Relaxed structures from a DFT study of As on O's site in YOF (R-3m)

They can include metastable forms and reference structures, such as a clean host or a free molecule. Learned potentials proposed many of the starting structures, and made any amorphous part.

A periodic cell (AsF44O43Y44, charge +4, atomic moments summing to 0.7 μB), relaxed in r2SCAN:
132
Lattice="-1.8981 -1.0959 12.5995 -11.3886 2.1917 -6.2998 3.7962 -10.9587 -6.2998" pbc="T T T"
F -7.583 -8.799 -10.472
As -7.564 -6.127 -9.875
O -7.582 -4.593 -8.871
O -5.647 -7.728 -8.629
Y -3.73 -8.817 -7.983
Y -7.587 -8.765 -7.923
Y -5.529 -5.525 -7.878
F -9.342 -3.35 -7.081
F -1.883 -9.86 -6.952
F -3.765 -6.604 -6.966
F -7.58 -6.519 -6.962
F -3.803 -8.762 -5.597
F -0.016 -8.777 -5.567
F -7.592 -8.737 -5.638
F -9.511 -5.468 -5.619
F -5.648 -5.475 -5.608
F -1.893 -5.484 -5.611
F -7.56 -2.17 -5.613
F -9.473 1.099 -5.561
Y 1.637 -9.973 -4.592
Y -7.573 -6.563 -4.557
Y -0.057 -6.535 -4.575
Y -5.717 -9.829 -4.532
Y -1.967 -9.835 -4.534
Y -3.788 -6.568 -4.527
Y -9.461 -3.302 -4.549
Y -5.668 -3.277 -4.546
Y -7.535 -0.061 -4.53
O 1.968 -7.675 -4.076
O -5.692 -7.654 -3.996
O -1.896 -7.651 -3.988
O -7.568 -4.377 -4.024
O -3.787 -4.381 -3.995
O -9.477 -1.128 -3.995
O -5.653 -1.1 -3.965
O -11.382 0.105 -2.366
O 1.867 -9.905 -2.333
O -1.917 -9.849 -2.26
O -7.591 -6.565 -2.303
O -3.807 -6.565 -2.268
O 0.017 -6.592 -2.297
O -9.48 -3.315 -2.263
O -5.677 -3.285 -2.282
O -1.885 -3.281 -2.288
O -7.575 -0.016 -2.27
O -5.767 -9.812 -2.21
O -3.741 0.033 -2.219
Y -9.497 -7.66 -1.849
Y -7.55 -4.364 -1.773
Y -0.008 -4.368 -1.753
Y -1.932 -7.665 -1.717
Y -5.695 -7.629 -1.726
Y -3.781 -4.373 -1.726
Y -9.479 -1.086 -1.718
Y -5.666 -1.096 -1.696
Y -1.893 -1.113 -1.737
Y 1.75 -7.703 -1.598
F -0.011 -8.787 -0.68
F -3.806 -8.744 -0.657
F -9.498 -5.591 -0.673
F -1.881 -5.473 -0.686
F -7.596 -2.177 -0.673
F -3.783 -2.196 -0.653
F -0.015 -2.169 -0.654
F -9.496 1.112 -0.67
F -5.718 -5.484 -0.649
F -7.848 -8.638 -0.49
F 0.077 -4.415 0.636
F -0.009 -10.958 0.685
F -5.696 -7.7 0.724
F -1.881 -7.678 0.687
F -3.813 -4.4 0.699
F -7.585 -4.307 0.673
F -9.499 -1.051 0.694
F -5.716 -1.082 0.711
F -1.907 -1.065 0.741
Y -9.525 -4.967 1.422
Y -7.32 -8.91 1.709
Y -3.72 -8.775 1.747
Y -0.017 -8.765 1.736
Y -5.645 -5.462 1.729
Y -1.897 -5.498 1.711
Y 0.018 -2.334 1.69
Y -3.818 -2.241 1.735
Y -11.46 -2.057 1.734
Y -7.55 -2.073 1.755
O 1.901 -9.849 2.25
O -7.664 -6.624 2.24
O -5.58 -9.922 2.316
O -1.882 -9.874 2.309
O -3.792 -6.575 2.287
O 0.008 -6.561 2.27
O -5.711 -3.301 2.301
O -1.878 -3.314 2.26
O -9.509 -3.106 2.337
O -3.9 -0.044 2.311
O -11.42 0.063 2.307
O -7.632 0.055 2.345
O -3.763 -8.762 4.028
O -0.006 -8.752 3.985
O -5.703 -5.517 4.001
O -1.893 -5.475 3.992
O -7.585 -2.154 4.036
O -3.796 -2.214 4.001
O -11.417 -2.136 4.025
Y -0.024 -6.554 4.502
Y -1.892 -3.277 4.546
Y -1.886 -9.841 4.578
Y -3.754 -6.575 4.567
Y -5.697 -3.285 4.572
Y -9.495 -3.143 4.604
Y -11.438 0.037 4.581
Y -7.612 0.045 4.621
Y -3.853 -0.047 4.602
F -7.721 -4.459 5.513
F -1.867 -7.668 5.644
F -3.798 -4.393 5.599
F -0.001 -4.302 5.575
F -9.514 -1.086 5.629
F -5.687 -1.113 5.627
F -1.89 -1.086 5.609
F 0.221 -10.799 5.807
F -0.031 -6.444 6.931
F -5.749 -3.328 6.944
F -1.918 -3.263 6.975
F -7.575 -0.02 6.989
Y -3.816 -4.379 8.022
Y -1.942 -1.089 8.018
Y -5.686 -1.095 8.054
O -1.9 -5.471 8.588
O -3.821 -2.204 8.588
O -1.933 -1.08 10.292

A periodic cell (AsF44O43Y44, charge +7), relaxed in r2SCAN:
132
Lattice="-1.8981 -1.0959 12.5995 -11.3886 2.1917 -6.2998 3.7962 -10.9587 -6.2998" pbc="T T T"
F -7.592 -8.626 -10.874
As -7.598 -6.323 -9.756
O -6.288 -7.305 -8.964
O -7.564 -4.822 -8.835
Y -3.536 -8.908 -7.907
Y -7.58 -8.846 -7.757
Y -5.582 -5.44 -7.692
F -5.61 -9.572 -7.116
F -3.966 -6.775 -7.072
F -9.278 -3.321 -7.061
F -1.792 -9.874 -6.903
F -7.578 -6.544 -6.807
F -1.981 -5.573 -5.693
F -7.582 -8.82 -5.566
F -3.74 -8.803 -5.553
F -7.558 -2.146 -5.585
F -9.432 1.017 -5.597
F 0.023 -8.726 -5.536
F -9.528 -5.433 -5.538
F -5.618 -5.45 -5.523
Y 1.625 -10.051 -4.813
Y -0.131 -6.495 -4.659
O 2.488 -7.964 -4.565
Y -1.946 -9.852 -4.475
Y -5.69 -9.848 -4.494
Y -7.566 -6.565 -4.478
Y -3.781 -6.595 -4.5
Y -9.439 -3.272 -4.501
Y -5.664 -3.265 -4.498
Y -7.526 -0.074 -4.483
O -5.681 -7.664 -3.989
O -1.871 -7.655 -3.969
O -7.561 -4.378 -3.997
O -3.768 -4.401 -3.99
O -9.482 -1.097 -3.957
O -5.655 -1.111 -3.934
O 2.511 -9.511 -2.655
O 0.17 -6.635 -2.395
O -11.392 0.166 -2.364
O -7.57 -6.574 -2.259
O -3.764 -6.596 -2.269
O -9.462 -3.273 -2.252
O -5.653 -3.305 -2.264
O -1.87 -3.306 -2.314
O -1.948 -9.851 -2.211
O -5.738 -9.836 -2.244
O -7.532 -0.059 -2.207
O -3.751 0.008 -2.233
Y -9.48 -7.665 -1.848
Y -7.531 -4.369 -1.755
Y -0.005 -4.361 -1.797
Y -1.895 -1.145 -1.773
Y -1.901 -7.665 -1.722
Y -5.67 -7.646 -1.733
Y -3.748 -4.389 -1.737
Y -9.461 -1.105 -1.708
Y -5.623 -1.148 -1.661
Y 1.806 -7.59 -1.411
F 0.201 -8.944 -0.792
F -9.497 -5.507 -0.772
F -7.708 -8.756 -0.67
F -5.654 -5.495 -0.668
F -1.801 -5.517 -0.722
F -0.006 -2.176 -0.672
F -3.828 -8.737 -0.622
F -7.571 -2.23 -0.602
F -3.776 -2.226 -0.645
F -1.791 -7.737 0.635
F 0.112 -4.413 0.625
F -9.494 -0.955 0.642
F -0.054 -10.985 0.715
F -7.507 -4.428 0.727
F -3.749 -4.405 0.695
F -1.94 -1.144 0.705
F -5.726 -7.652 0.77
F -5.643 -1.061 0.778
Y -9.502 -5.032 1.34
Y -7.315 -8.99 1.488
O -8.28 -6.948 1.641
Y -5.537 -5.433 1.645
Y -1.842 -5.507 1.692
Y 0.032 -2.342 1.659
Y -11.455 -2.079 1.7
Y -3.717 -8.794 1.755
Y -0.006 -8.783 1.759
Y -3.796 -2.251 1.759
Y -7.536 -2.094 1.761
O -1.886 -9.876 2.312
O 1.913 -9.856 2.261
O -3.744 -6.591 2.253
O 0.022 -6.559 2.285
O -5.674 -3.321 2.294
O -1.851 -3.318 2.268
O -9.498 -3.155 2.314
O -11.42 0.025 2.291
O -5.665 -9.886 2.449
O -7.603 0.026 2.361
O -3.802 -0.011 2.449
O -5.83 -5.617 3.895
O -3.724 -8.771 4.039
O 0.015 -8.755 3.98
O -1.902 -5.477 3.982
O -3.827 -2.262 4.041
O -11.427 -2.162 3.986
O -7.573 -2.172 4.029
Y -3.751 -6.592 4.513
Y -0.014 -6.553 4.501
Y -1.902 -3.318 4.528
Y -11.447 0.017 4.53
Y -1.836 -9.856 4.553
Y -5.729 -3.339 4.556
Y -9.499 -3.068 4.602
Y -7.647 0.033 4.636
Y -4.026 -0.147 4.686
F -7.776 -4.445 5.517
F -1.963 -0.809 5.483
F 0.124 -10.9 5.641
F -1.867 -7.66 5.614
F -3.857 -4.47 5.558
F -0.003 -4.318 5.581
F -9.51 -1.076 5.614
F -5.759 -1.148 5.652
F -5.775 -3.357 6.923
F -1.927 -3.175 6.88
F -0.061 -6.522 6.97
F -7.638 0.001 7.04
Y -3.847 -4.374 7.985
Y -1.955 -1.098 8.043
Y -5.708 -1.112 8.082
O -1.942 -5.462 8.517
O -3.834 -2.228 8.569
O -1.939 -1.093 10.267

A periodic cell (AsF44O43Y44, charge +6, atomic moments summing to 0.8 μB), relaxed in r2SCAN with forces of up to 0.18 eV/Å left:
132
Lattice="-1.8981 -1.0959 12.5995 -11.3886 2.1917 -6.2998 3.7962 -10.9587 -6.2998" pbc="T T T"
F -7.582 -8.83 -10.754
As -7.583 -6.352 -9.81
O -6.173 -7.365 -8.883
O -7.569 -4.873 -8.813
Y -3.576 -8.876 -7.931
Y -7.581 -8.84 -7.794
Y -5.584 -5.454 -7.727
F -3.906 -6.728 -7.052
F -9.268 -3.319 -7.077
F -1.824 -9.87 -6.931
F -7.566 -6.554 -6.797
F -1.933 -5.556 -5.677
F -7.581 -8.818 -5.584
F -3.738 -8.783 -5.566
F 0.02 -8.769 -5.563
F -9.526 -5.428 -5.553
F -7.551 -2.134 -5.588
F -9.402 1.045 -5.608
F -5.605 -5.44 -5.541
Y 1.678 -10.02 -4.762
Y -0.049 -6.524 -4.644
Y -5.689 -9.837 -4.509
Y -1.929 -9.844 -4.5
O 2.344 -7.797 -4.507
Y -7.554 -6.561 -4.499
Y -3.757 -6.584 -4.516
Y -9.44 -3.276 -4.517
Y -5.659 -3.26 -4.511
Y -7.531 -0.051 -4.502
O -5.667 -7.655 -4.001
O -1.845 -7.651 -3.982
O -7.557 -4.372 -4.012
O -3.759 -4.39 -3.994
O -9.472 -1.102 -3.97
O -5.648 -1.097 -3.946
O 2.391 -9.558 -2.566
O 0.151 -6.627 -2.37
O -11.388 0.13 -2.353
O -7.567 -6.571 -2.276
O -3.759 -6.587 -2.278
O -9.462 -3.279 -2.26
O -5.656 -3.296 -2.277
O -1.861 -3.302 -2.312
O -5.741 -9.82 -2.242
O -1.925 -9.848 -2.236
O -7.537 -0.027 -2.241
O -3.737 0.018 -2.233
Y -9.482 -7.654 -1.871
Y -7.533 -4.363 -1.765
Y 0.008 -4.368 -1.791
Y -1.889 -1.14 -1.77
Y -1.887 -7.661 -1.73
Y -5.664 -7.636 -1.739
Y -3.751 -4.383 -1.737
Y -9.46 -1.095 -1.717
Y -5.631 -1.129 -1.679
Y 1.819 -7.615 -1.441
F 0.148 -8.905 -0.762
F -9.492 -5.531 -0.76
F -9.413 1.326 -0.785
F -5.674 -5.493 -0.672
F -1.817 -5.506 -0.718
F -3.784 -2.226 -0.666
F -0.001 -2.164 -0.668
F -7.77 -8.728 -0.635
F -3.801 -8.738 -0.646
F -7.564 -2.168 -0.646
F -1.817 -7.719 0.645
F 0.111 -4.423 0.615
F -0.038 -10.977 0.706
F -5.709 -7.69 0.726
F -3.785 -4.412 0.693
F -7.528 -4.312 0.665
F -1.963 -1.122 0.683
F -9.489 -0.983 0.656
F -5.64 -1.06 0.764
Y -9.491 -5.025 1.361
Y -7.351 -8.947 1.532
Y -3.727 -8.785 1.745
Y -0.01 -8.772 1.744
Y -5.619 -5.455 1.661
Y -1.873 -5.509 1.692
Y 0.032 -2.358 1.663
Y -3.801 -2.249 1.742
Y -11.444 -2.075 1.705
O -8.058 -6.739 1.756
Y -7.534 -2.085 1.752
O 1.916 -9.848 2.239
O -1.886 -9.871 2.302
O -3.781 -6.587 2.256
O 0.013 -6.55 2.276
O -5.688 -3.323 2.29
O -1.863 -3.321 2.256
O -9.49 -3.149 2.337
O -11.413 0.036 2.292
O -7.6 0.045 2.347
O -5.668 -9.863 2.422
O -3.791 -0.007 2.42
O -5.805 -5.588 3.924
O -3.726 -8.77 4.033
O 0.012 -8.751 3.965
O -1.908 -5.48 3.98
O -7.562 -2.151 4.026
O -3.822 -2.246 4.022
O -11.423 -2.143 3.996
Y -3.76 -6.587 4.524
Y -0.014 -6.55 4.498
Y -1.899 -3.31 4.528
Y -11.445 0.034 4.54
Y -1.837 -9.852 4.553
Y -5.72 -3.324 4.551
Y -9.492 -3.06 4.608
Y -7.628 0.048 4.621
Y -3.978 -0.12 4.658
F -7.78 -4.437 5.499
F -1.952 -0.883 5.505
F -1.85 -7.67 5.616
F -3.842 -4.448 5.566
F 0.001 -4.298 5.564
F -9.492 -1.064 5.603
F -5.728 -1.12 5.639
F 0.173 -10.867 5.675
F -0.032 -6.449 6.925
F -5.772 -3.347 6.916
F -1.92 -3.198 6.898
F -7.627 0.007 7.029
Y -3.825 -4.384 7.987
Y -1.948 -1.098 8.029
Y -5.694 -1.104 8.07
O -1.917 -5.476 8.529
O -3.829 -2.229 8.563
O -1.94 -1.087 10.257

A periodic cell (AsF22O21Y22, charge +1), relaxed in r2SCAN with forces of up to 0.33 eV/Å left:
66
Lattice="7.5924 -6.5752 0 -7.5924 -2.1917 6.2998 -1.8981 -7.6711 -6.2998" pbc="T T T"
Y 1.833 -9.797 -4.553
Y 3.551 -12.922 -4.496
As -1.937 -7.936 -4.082
O -0.075 -11.059 -4.016
O 1.95 -7.613 -3.957
O 3.743 -10.832 -3.95
O -1.918 -9.362 -2.707
O 5.708 -9.868 -2.288
O -5.685 -9.827 -2.274
O 1.8 -9.825 -2.325
O -0.001 -13.156 -2.249
O -3.884 -6.478 -2.202
O 0.024 -6.515 -2.223
Y 0.011 -10.931 -1.764
Y 0.033 -4.368 -1.789
Y -3.872 -10.972 -1.69
Y 3.753 -10.879 -1.687
Y -5.701 -7.651 -1.719
Y 5.69 -7.686 -1.702
Y 1.878 -7.649 -1.692
Y -1.917 -7.456 -1.465
F -5.612 -12.085 -0.784
F -1.911 -11.772 -0.814
F 1.83 -11.953 -0.673
F -3.667 -8.821 -0.666
F -0.132 -8.794 -0.658
F 3.613 -8.807 -0.71
F 1.967 -5.494 -0.656
F 0.127 -2.294 -0.7
F -7.577 -8.7 -0.626
F -1.982 -5.392 -0.616
F -7.295 -10.93 0.523
F -1.996 -1.678 0.481
F -5.564 -7.629 0.627
F -0.022 -4.698 0.595
F -1.95 -14.191 0.725
F -3.833 -10.966 0.706
F -0.01 -10.952 0.714
F 1.835 -7.7 0.705
F -3.804 -4.387 0.741
F 3.72 -4.278 0.7
F -1.887 -7.652 0.795
Y -0.106 -2.685 1.496
Y -7.358 -8.643 1.719
Y -5.659 -5.434 1.735
Y -1.899 -12.031 1.76
Y -3.752 -8.796 1.786
Y 0.018 -8.812 1.788
Y 3.802 -8.798 1.751
Y 1.866 -5.578 1.769
Y -1.933 -5.595 1.868
O -1.886 -9.874 2.308
O 1.911 -9.854 2.313
O -3.81 -6.613 2.344
O 3.776 -6.59 2.268
O -7.547 -6.53 2.266
O 0.003 -6.636 2.385
O -1.919 -3.46 2.41
O -3.769 -8.796 4.042
O -5.661 -5.488 3.999
O 0.004 -8.802 4.08
O -1.87 -5.58 4.118
Y -3.806 -6.613 4.611
Y 0.015 -6.626 4.639
Y -5.666 -3.3 4.584
F -1.947 -7.803 5.792

A periodic cell (AsF22O21Y22, charge +1), relaxed in r2SCAN with forces of up to 0.30 eV/Å left:
66
Lattice="7.5924 -6.5752 0 -7.5924 -2.1917 6.2998 -1.8981 -7.6711 -6.2998" pbc="T T T"
F -0.22 -8.629 -5.455
Y 3.547 -13.042 -4.792
Y -1.898 -9.985 -4.577
Y 1.868 -9.832 -4.575
O 3.71 -10.9 -4.108
O 0.004 -10.981 -4.014
As -1.91 -6.403 -3.078
O -3.962 -6.571 -2.524
O 0.165 -6.594 -2.484
O -0.005 -13.175 -2.334
O -5.675 -9.861 -2.329
O -1.89 -9.884 -2.318
O 1.936 -9.859 -2.289
O 5.694 -9.844 -2.275
Y 3.844 -11.002 -1.79
Y -5.723 -7.682 -1.845
Y 1.945 -7.697 -1.752
Y -0.038 -4.428 -1.801
Y -3.831 -10.99 -1.723
Y 0.06 -11.024 -1.748
Y 5.724 -7.695 -1.737
Y -1.872 -8.049 -1.203
F 1.923 -12.077 -0.744
F -1.859 -12.025 -0.743
F -7.522 -8.782 -0.746
F 1.842 -5.522 -0.709
F 0.004 -2.214 -0.68
F -5.789 -11.949 -0.629
F -3.85 -8.785 -0.64
F 0.079 -8.81 -0.633
F 3.898 -8.698 -0.63
F -1.913 -5.6 -0.437
F -1.902 -14.239 0.486
F -3.728 -10.954 0.635
F -5.607 -7.623 0.607
F 3.688 -4.323 0.586
F 0.034 -10.94 0.657
F 1.861 -7.719 0.66
F -0.001 -4.36 0.683
F -3.826 -4.349 0.651
F 5.918 -7.539 0.849
F -1.878 -7.741 0.95
Y -7.348 -8.655 1.534
Y -1.894 -12.131 1.719
Y 3.795 -8.784 1.71
Y 1.823 -5.507 1.679
Y -5.663 -5.44 1.698
Y -3.755 -8.819 1.797
Y 0.046 -8.81 1.814
Y -1.934 -5.475 1.788
O -5.624 -9.878 2.209
O 3.707 -6.589 2.156
O -7.512 -6.521 2.202
O -1.861 -9.929 2.321
O 1.927 -9.86 2.326
O -3.818 -6.582 2.29
O -0.024 -6.57 2.286
O -1.9 -3.306 2.289
O -3.795 -8.786 4.004
O 0.016 -8.761 4.037
O -5.722 -5.479 4.001
O -1.958 -5.473 4.069
Y -3.867 -6.587 4.523
Y -0.018 -6.555 4.537
Y -5.699 -3.3 4.564
F -1.976 -7.695 5.547

A periodic cell (AsF22O21Y22, atomic moments summing to 0.6 μB), relaxed in r2SCAN with forces of up to 0.14 eV/Å left:
66
Lattice="7.5924 -6.5752 0 -7.5924 -2.1917 6.2998 -1.8981 -7.6711 -6.2998" pbc="T T T"
F 0.083 -9.198 -5.786
Y 3.424 -12.985 -4.552
Y 1.857 -9.813 -4.582
As -1.892 -7.647 -4.436
O 0.015 -11.119 -3.957
O 3.745 -10.894 -4.035
O -1.881 -9.798 -2.382
O -5.671 -9.865 -2.315
O 5.664 -9.871 -2.317
O 1.829 -9.836 -2.349
O -3.873 -6.562 -2.294
O 0.036 -6.52 -2.288
O -0.029 -13.211 -2.216
Y -3.772 -10.948 -1.759
Y 3.758 -10.935 -1.757
Y -0.011 -10.96 -1.73
Y -5.709 -7.697 -1.722
Y 1.897 -7.667 -1.733
Y 5.69 -7.688 -1.707
Y -1.898 -7.623 -1.661
Y 0.006 -4.35 -1.741
F 3.659 -8.853 -0.77
F -5.529 -12.058 -0.742
F 1.884 -11.972 -0.686
F -1.925 -11.889 -0.735
F -3.757 -8.778 -0.695
F -0.035 -8.737 -0.683
F -1.949 -5.482 -0.713
F 1.913 -5.504 -0.695
F -0.093 -2.28 -0.676
F -7.471 -8.873 -0.577
F -1.672 -13.97 0.55
F 5.387 -7.776 0.52
F -5.555 -7.549 0.626
F -0.021 -4.575 0.622
F 3.644 -4.316 0.628
F -3.78 -10.92 0.714
F 0.007 -10.928 0.681
F -1.9 -7.666 0.677
F 1.882 -7.706 0.664
F -3.78 -4.386 0.686
Y -1.902 -12.019 1.722
Y -3.728 -8.773 1.749
Y 3.802 -8.79 1.722
Y -5.638 -5.392 1.738
Y 0.047 -2.562 1.667
Y 0.016 -8.793 1.758
Y -7.289 -8.483 1.751
Y 1.827 -5.58 1.757
Y -1.925 -5.542 1.756
O -5.638 -9.816 2.264
O -1.869 -9.842 2.298
O 1.904 -9.844 2.302
O -3.797 -6.58 2.311
O -0.026 -6.635 2.314
O 3.677 -6.602 2.313
O -7.513 -6.418 2.332
O -1.907 -3.375 2.278
O -3.77 -8.768 4.021
O -5.655 -5.454 4.042
O -1.858 -5.516 3.997
O 0.014 -8.791 4.065
Y -3.785 -6.567 4.569
Y -0.01 -6.605 4.615
Y -5.662 -3.29 4.596
F -1.907 -7.606 5.71

A periodic cell (AsF22O21Y22, charge +7), relaxed in HSE06:
66
Lattice="7.5924 -6.5752 0 -7.5924 -2.1917 6.2998 -1.8981 -7.6711 -6.2998" pbc="T T T"
F 0.019 -8.823 -5.617
Y 3.532 -13.316 -4.805
O 4.393 -11.218 -4.578
Y -1.941 -9.923 -4.56
Y 1.856 -9.877 -4.617
F -1.919 -7.518 -4.576
O 0.017 -10.918 -4.024
O 1.899 -7.72 -3.858
O 1.904 -14.236 -3.831
As -1.913 -5.169 -3.443
O -3.173 -6.19 -2.67
O -0.626 -6.175 -2.668
O 5.712 -10.3 -2.487
O 2.096 -10.018 -2.37
O -1.893 -9.678 -2.36
O -0.029 -13.091 -2.278
O -5.782 -9.889 -2.213
Y -3.862 -10.933 -1.778
Y 0.033 -10.908 -1.848
Y 2.172 -7.809 -1.655
Y -5.911 -7.757 -1.641
Y 3.738 -10.962 -1.365
Y -1.884 -7.722 -1.449
Y 0.093 -4.365 -1.365
F -1.916 -11.932 -0.862
F 0.13 -8.535 -0.889
F 3.992 -8.842 -0.788
F -3.87 -8.448 -0.791
F 2.076 -12.239 -0.703
F -5.753 -12.113 -0.686
F 1.722 -5.69 -0.747
F -0.136 -2.236 -0.709
F -7.727 -8.711 -0.642
F -1.898 -5.471 -0.471
F 0.094 -10.88 0.564
F -3.871 -10.801 0.638
F 2.038 -7.734 0.727
F 5.617 -7.696 0.709
F 3.743 -4.437 0.687
F -1.869 -7.763 0.751
F -5.747 -7.688 0.824
F -3.852 -4.336 0.81
F 0.053 -4.346 0.814
Y -1.895 -11.605 1.27
Y -7.371 -8.968 1.534
O -0.689 -13.467 1.668
Y -5.646 -5.451 1.735
Y -3.792 -8.682 1.83
Y 0.094 -8.708 1.781
Y -1.902 -5.472 1.829
Y 1.894 -5.491 1.802
Y 3.773 -8.781 1.86
O 1.894 -9.917 2.338
O 0.016 -6.555 2.298
O -3.815 -6.534 2.312
O -1.904 -3.275 2.329
O -1.866 -9.808 2.358
O -5.861 -5.6 3.943
O 0.043 -8.724 3.998
O -1.935 -5.458 4.033
O -3.727 -8.716 4.064
Y -3.813 -6.525 4.545
Y -0.025 -6.518 4.484
Y -5.748 -3.35 4.543
Y -1.814 -9.707 4.567
F -1.784 -7.627 5.623

A periodic cell (AsF22O21Y22, charge +6, net moment 1 μB), relaxed in HSE06:
66
Lattice="7.5924 -6.5752 0 -7.5924 -2.1917 6.2998 -1.8981 -7.6711 -6.2998" pbc="T T T"
F 0.058 -8.792 -5.638
Y 3.576 -13.281 -4.753
Y -1.918 -9.952 -4.567
Y 1.922 -9.876 -4.617
O 4.235 -11.046 -4.542
F -1.904 -7.697 -4.476
O 0.045 -10.921 -4.047
O 1.909 -14.233 -3.858
O 1.909 -7.701 -3.872
As -1.9 -5.21 -3.507
O -3.281 -6.236 -2.596
O -0.524 -6.228 -2.598
O 5.696 -10.365 -2.482
O 2.071 -9.99 -2.358
O -0.022 -13.092 -2.309
O -1.884 -9.728 -2.348
O -5.788 -9.878 -2.227
Y 0.039 -10.909 -1.853
Y -3.853 -10.924 -1.782
Y 2.147 -7.79 -1.668
Y -5.886 -7.74 -1.661
Y -1.888 -7.715 -1.491
Y 3.732 -10.977 -1.4
Y 0.079 -4.38 -1.41
F 0.125 -8.523 -0.882
F -1.915 -11.976 -0.836
F 3.987 -8.833 -0.815
F -3.865 -8.485 -0.827
F 2.007 -12.206 -0.695
F -5.72 -12.099 -0.688
F 1.752 -5.66 -0.736
F -0.149 -2.23 -0.717
F -7.746 -8.655 -0.618
F -1.906 -5.483 -0.464
F 0.061 -10.78 0.529
F -3.85 -10.727 0.605
F -1.889 -7.771 0.732
F 2.033 -7.733 0.718
F 5.596 -7.67 0.698
F 3.759 -4.456 0.669
F -5.715 -7.723 0.785
F 0.051 -4.355 0.783
F -3.879 -4.337 0.785
Y -1.892 -11.595 1.304
Y -7.388 -8.928 1.568
Y -5.726 -5.466 1.74
O -0.462 -13.251 1.768
Y 3.769 -8.783 1.84
Y -3.793 -8.672 1.827
Y 0.083 -8.703 1.771
Y -1.929 -5.469 1.81
Y 1.906 -5.485 1.772
O 1.878 -9.918 2.334
O -3.846 -6.524 2.305
O 0.008 -6.545 2.273
O -1.911 -3.274 2.314
O -1.869 -9.793 2.386
O 0.049 -8.709 3.998
O -5.843 -5.573 3.972
O -1.937 -5.456 4.015
O -3.727 -8.693 4.073
Y -3.821 -6.506 4.545
Y -0.019 -6.503 4.456
Y -5.746 -3.34 4.546
Y -1.819 -9.677 4.594
F -1.729 -7.602 5.66

A periodic cell (AsF22O21Y22, charge +5), relaxed in HSE06 with forces of up to 0.14 eV/Å left:
66
Lattice="7.5924 -6.5752 0 -7.5924 -2.1917 6.2998 -1.8981 -7.6711 -6.2998" pbc="T T T"
F 0.014 -8.825 -5.665
Y 3.619 -13.149 -4.571
Y 1.899 -9.912 -4.577
Y -1.928 -9.96 -4.532
F -1.81 -7.738 -4.207
O 3.834 -10.879 -4.149
O 0.005 -10.947 -4.012
O 1.966 -7.702 -3.902
As -1.575 -5.278 -3.45
O 5.929 -10.326 -2.552
O -0.242 -6.184 -2.603
O 0.003 -13.112 -2.313
O -5.738 -9.858 -2.301
O 1.934 -9.918 -2.279
O -1.935 -9.793 -2.306
O -3.801 -6.605 -2.319
Y -3.865 -10.958 -1.784
Y -0.003 -10.942 -1.786
Y -5.728 -7.674 -1.754
Y 3.698 -11.025 -1.676
Y 2.103 -7.764 -1.671
Y -2.009 -7.738 -1.534
Y 0.166 -4.314 -1.342
F 4.033 -8.845 -0.917
F 0.041 -8.494 -0.865
F -5.74 -12.076 -0.727
F -1.966 -12.08 -0.737
F 1.876 -12.084 -0.679
F -7.68 -8.73 -0.692
F -3.833 -8.708 -0.68
F 1.818 -5.599 -0.68
F -0.118 -2.19 -0.682
F -1.868 -5.511 -0.606
F -3.896 -10.807 0.612
F -0.07 -10.818 0.613
F 2.01 -7.773 0.647
F -3.843 -4.353 0.638
F 3.776 -4.435 0.649
F -5.681 -7.694 0.732
F -1.914 -7.738 0.718
F 5.674 -7.606 0.751
F 0.024 -4.359 0.811
Y -2.062 -11.678 1.436
Y -7.281 -9.005 1.454
O -0.505 -13.393 1.601
Y 0.05 -8.727 1.725
Y -5.678 -5.425 1.662
Y 3.801 -8.774 1.754
Y -3.778 -8.67 1.817
Y -1.933 -5.479 1.751
Y 1.914 -5.492 1.765
O 0.013 -6.566 2.237
O 1.902 -9.898 2.27
O 3.763 -6.577 2.318
O -3.845 -6.51 2.277
O -1.918 -3.301 2.286
O -1.922 -9.809 2.401
O -5.823 -5.533 3.93
O 0.043 -8.723 3.954
O -1.925 -5.493 3.975
O -3.718 -8.651 4.1
Y 0.019 -6.52 4.432
Y -3.819 -6.483 4.534
Y -5.709 -3.289 4.483
Y -1.819 -9.632 4.645
F -1.57 -7.555 5.796

A periodic cell (AsF22O21Y22, charge +4, net moment 1 μB), relaxed in HSE06:
66
Lattice="7.5924 -6.5752 0 -7.5924 -2.1917 6.2998 -1.8981 -7.6711 -6.2998" pbc="T T T"
F -0.016 -8.752 -5.61
Y 3.557 -13.265 -4.613
Y -1.924 -9.973 -4.617
Y 1.905 -9.888 -4.603
F -1.892 -7.708 -4.17
O 3.89 -10.986 -4.098
O 0.002 -10.942 -4.064
O 2.021 -7.72 -4.007
As 5.721 -11.604 -3.572
O 5.7 -10.071 -2.598
O -1.92 -9.789 -2.371
O -3.836 -6.609 -2.363
O 0.06 -6.629 -2.362
O 0.004 -13.118 -2.344
O 1.919 -9.905 -2.334
O -5.762 -9.848 -2.276
Y -3.85 -10.914 -1.81
Y -0.007 -10.928 -1.833
Y -5.74 -7.675 -1.737
Y 1.969 -7.7 -1.736
Y 5.733 -7.537 -1.735
Y 3.648 -11.007 -1.61
Y -1.898 -7.658 -1.643
Y 0.155 -4.441 -1.606
F 3.941 -8.834 -0.804
F -0.113 -2.245 -0.763
F -5.711 -12.056 -0.681
F -1.894 -12.091 -0.74
F 1.866 -12.085 -0.678
F -3.797 -8.712 -0.7
F -0.003 -8.749 -0.726
F 1.912 -5.5 -0.682
F -1.902 -5.421 -0.675
F -7.788 -8.613 -0.535
F -3.805 -10.868 0.599
F 0.018 -10.883 0.63
F 1.951 -7.721 0.625
F -1.9 -7.627 0.645
F -5.695 -7.685 0.726
F 5.691 -7.634 0.696
F -3.861 -4.379 0.672
F 0.015 -4.375 0.677
F 3.809 -4.413 0.691
Y -1.914 -11.564 1.391
Y -7.33 -8.901 1.684
Y 3.757 -8.797 1.736
Y 0.077 -8.686 1.704
Y -3.779 -8.642 1.748
Y -1.925 -5.462 1.724
Y 1.886 -5.474 1.722
Y -5.694 -5.448 1.74
O -7.686 -6.629 2.229
O 0.004 -6.543 2.237
O 1.887 -9.879 2.294
O -1.879 -9.702 2.303
O 3.719 -6.623 2.29
O -3.819 -6.516 2.288
O -1.928 -3.279 2.254
O -3.736 -8.693 4.046
O 0.025 -8.728 3.972
O -5.725 -5.498 3.994
O -1.903 -5.448 3.968
Y 0.009 -6.532 4.434
Y -3.773 -6.508 4.546
Y -5.727 -3.292 4.537
F -1.686 -7.566 5.73
